Cu | PBEsol | density of states within about 0.2 eV of the Fermi energy: 0.299 states/eV per atom | average band velocity magnitude at E_F: 10.87 10⁵ m/s | direction-averaged Drude plasma frequency: 9.079 eV | ρ × λ (directional average): 6.521 10⁻¹⁶ Ω m² [observed: plasma energy 9 eV (approximate, Drude plasma energy)]
Li2AgSn (space group No. 216) | PBEsol | density of states within about 0.2 eV of the Fermi energy: 0.261 states/eV per atom | average band velocity magnitude at E_F: 10.23 10⁵ m/s | G_Hill: 27.02 GPa | Hill-averaged Young's modulus: 69.56 GPa | elastic tensor component C11: 68.23 GPa | elastic tensor component C12: 47.59 GPa
Pt | LDA | density of states within about 0.2 eV of the Fermi energy: 1.741 states/eV per atom | average band velocity magnitude at E_F: 4.392 10⁵ m/s | G_Hill: 72.18 GPa | Hill-averaged Young's modulus: 200.9 GPa | elastic tensor component C11: 371.8 GPa | elastic tensor component C12: 276.8 GPa [observed: shear modulus 61 GPa (polycrystal, 291 K, pure, cast), Young's modulus 168 GPa (293 K), C11 347 GPa (fcc), C12 250.7 GPa (fcc, 298 K)]
SrZn2Sb2 (space group No. 164), +4.5% (0001) biaxial strain, out-of-plane dimension fixed | PBEsol (remark: doubtful) | density of states within about 0.2 eV of the Fermi energy: 0.073 states/eV per atom
L21 ScPt2In | vdW-DF-C09 | density of states within about 0.2 eV of the Fermi energy: 0.453 states/eV per atom | average band velocity magnitude at E_F: 7.542 10⁵ m/s
α-Ta, (001) biaxial strain, ε = +0.75% | PBE | density of states within about 0.2 eV of the Fermi energy: 1.363 states/eV per atom | average band velocity magnitude at E_F: 5.813 10⁵ m/s | direction-averaged Drude plasma frequency: 8.650 eV | free-carrier plasma energy in the ab plane: 8.584 eV | intraband plasma energy for polarisation parallel to the c axis: 8.780 eV | ρ × λ (directional average): 4.328 10⁻¹⁶ Ω m² [observed: unstrained Ta (Im-3m): plasma energy 6.2 eV, plasma energy 7.2 eV (295 K, Drude fit)]
VNbC (space group No. 156), in the unit cell of TaNbC | LDA+SOC | density of states within about 0.2 eV of the Fermi energy: 0.713 states/eV per atom
NiCuAl (space group No. 107) | PBE | density of states within about 0.2 eV of the Fermi energy: 0.449 states/eV per atom | average band velocity magnitude at E_F: 6.552 10⁵ m/s